rhodium triantimonide (Im$\bar{3}$, cubic) | PBE | volume: 25.7 Å³/atom; vs observed: volume = 24.59 Å³/atom (diffraction)
ordered HgSe$_{0.5}$Te$_{0.5}$ (R3m, rhombohedral) | r2SCAN | volume: 32.6 Å³/atom
Li$_{4}$In$_{2}$GaAs (R$\bar{3}$m, rhombohedral), -0.8% uniaxial strain along [11-20] | SevenNet-0 (machine-learned potential) (remark: doubtful: it relaxed to a cell whose proportions differ from the given one's by over 8%) | volume: 18.6 Å³/atom
HgMgS2 (P3m1), +2% uniaxial strain along [0001], other dimensions held | PBE | mean distance to the nearest neighbour: 2.525 Å | shortest distance from Mg to its first shell of neighbours: 2.501 Å | longest distance from Mg to its first shell of neighbours: 2.506 Å
LiCu$_{4}$BiO$_{4}$ (C2, monoclinic), -1.5% biaxial strain in the (001) plane, other dimensions held | PBEsol | computed smallest direct gap: 0.970 eV
Ag$_{3}$Cu$_{3}$Al$_{2}$ (R$\bar{3}$m, rhombohedral) | EAM (force field) (remark: without LO-TO splitting) | highest zone-center phonon frequency: 242 cm-1
Re2SSe3, sheet, on the lattice of W2SSe3 | r2SCAN | density of states within about 0.2 eV of the Fermi level: 0.323 states/eV per atom
MgGe$_{2}$TiO$_{5}$ (P3m1, trigonal) | rSCAN | computed band gap: 0.40 eV
ordered Zr$_{0.25}$Ti$_{0.75}$O$_{2}$ (C222, orthorhombic), +1.5% uniaxial strain along [010], other dimensions held | rev-vdW-DF2 (remark: doubtful) | hole mass (harmonic mean over directions): 2.835 m_e
fluorite-type magnesium fluoride | GW (G₀W₀@PBE) | computed band gap: 10.29 eV; vs observed: MgF2 (P42/mnm): optical gap = 11.8 eV (single crystal)
InGaP2 (P3m1) | PET-OMAD-S (machine-learned potential) | formation energy: -0.27 eV/atom
GeTiO$_{3}$ (Amm2, orthorhombic) | r2SCAN | volume: 12.2 Å³/atom
PZT 50/50 (P4/mmm, tetragonal), at 9 GPa | PBE | hole mass (harmonic mean over directions): 0.437 m_e
ordered FeS$_{0.5}$Se$_{0.5}$ (P$\bar{6}$m2, hexagonal) | r2SCAN+SOC | density of states within about 0.2 eV of the Fermi level: 0.876 states/eV per atom | mean Fermi velocity: 2.635 10⁵ m/s
LaTi2SbO6 (Cm) | r2SCAN | density of states within about 0.2 eV of the Fermi level: 0.106 states/eV per atom
lithium persulfide (P6$_{3}$/mmc, hexagonal) | PBE | computed band gap: 0.96 eV